zinc-blende LiCl by DFT (PBE) -> mass density 1.673 g/cc, average nearest-neighbor distance ⟨d_NN⟩ 2.391 angstrom, lattice parameter a 5.522 angstrom, minimum nearest-neighbour distance for Li 2.391 angstrom [observed: LiCl (rock-salt, Fm-3m): density = 2.07 g/cm³]
rhombohedral ScInGa₂O₆ in R3 by DFT (PBEsol) -> mass density 6.050 g/cc, average nearest-neighbor distance ⟨d_NN⟩ 1.970 angstrom, lattice parameter a 5.221 angstrom, c-axis lattice parameter 13.79 angstrom, ⟨d⟩ from the Ga site to its 6 NNs 2.024 angstrom
monoclinic Lu₂GaAlO₆ in C2/m by DFT (LDA) -> mass density 8.576 g/cc, average nearest-neighbor distance ⟨d_NN⟩ 1.954 angstrom, lattice parameter a 11.27 angstrom, unit cell dimension b 3.120 angstrom, c-axis lattice parameter 5.987 angstrom, conventional unit cell angle β 92.95 °
tetragonal Ti₅Si₃ in I4/mcm by DFT (PBE) -> mass density 4.345 g/cc, average nearest-neighbor distance ⟨d_NN⟩ 2.556 angstrom, lattice parameter a 6.564 angstrom, c-axis lattice parameter 11.48 angstrom, average distance from the Ti site to its first coordination shell 2.821 angstrom [observed: Ti5Si3 (hexagonal, P63/mcm): density = 4.32 g/cm³ (theoretical density)]
K2SiO3 in Cmc21 by DFT (PBEsol) -> mass density 2.564 g/cc, average nearest-neighbor distance ⟨d_NN⟩ 1.972 angstrom, lattice parameter a 11.55 angstrom, unit cell dimension b 6.536 angstrom, c-axis lattice parameter 5.293 angstrom, ⟨d⟩ from the K site to its 5 NNs 2.699 angstrom [observed: K2SiO3 (phase not stated): density = 2.27 g/cm³]
PbGe2SiO8 in P3 by DFT (PBE) -> mass density 3.632 g/cc, average nearest-neighbor distance ⟨d_NN⟩ 1.725 angstrom, lattice parameter a 5.313 angstrom, c-axis lattice parameter 9.509 angstrom, ⟨d⟩ from the Pb site to its 4 NNs 2.060 angstrom
cubic Pb₂ZrNbO₆ in Fm-3m, +1.6% isotropic strain within the (001) plane by DFT (PBEsol) -> mass density 8.238 g/cc, average nearest-neighbor distance ⟨d_NN⟩ 2.195 angstrom, minimum first-shell distance around Zr 2.069 angstrom, largest Zr–ligand distance in the first coordination shell 2.125 angstrom, strain along the (001) plane normal -0.951 %
B1 ScN by DFT (PBEsol) -> mass density 4.377 g/cc, average nearest-neighbor distance ⟨d_NN⟩ 2.236 angstrom, lattice parameter a 4.473 angstrom, ⟨d⟩ from the N site to its 6 NNs 2.236 angstrom [observed: density = 4.21 g/cm³ (cubic, theoretical density), a = 4.44 Å (diffraction)]
trigonal In₂AlP₂Sb in P3m1 by DFT (r2SCAN) -> mass density 4.551 g/cc, average nearest-neighbor distance ⟨d_NN⟩ 2.554 angstrom, lattice parameter a 4.209 angstrom, c-axis lattice parameter 10.47 angstrom, ⟨d⟩ from the P site to its 4 NNs 2.547 angstrom
monoclinic CdPtGe₂O₄ in Cm by rev-vdW-DF2 -> mass density 8.008 g/cc, average nearest-neighbor distance ⟨d_NN⟩ 1.971 angstrom, lattice parameter a 5.136 angstrom, unit cell dimension b 4.245 angstrom, c-axis lattice parameter 9.832 angstrom, conventional unit cell angle β 90.71 °
TaSi2CGe2 in Cm by DFT (r2SCAN) -> mass density 6.365 g/cc, average nearest-neighbor distance ⟨d_NN⟩ 2.090 angstrom, lattice parameter a 12.90 angstrom, unit cell dimension b 3.036 angstrom, c-axis lattice parameter 5.876 angstrom, conventional unit cell angle β 116.6 °
tetragonal Li₂PbPSb in P4mm by DFT (PBEsol) -> mass density 5.438 g/cc, average nearest-neighbor distance ⟨d_NN⟩ 2.657 angstrom, lattice parameter a 3.824 angstrom, c-axis lattice parameter 7.809 angstrom, ⟨d⟩ from the Sb site to its 5 NNs 2.872 angstrom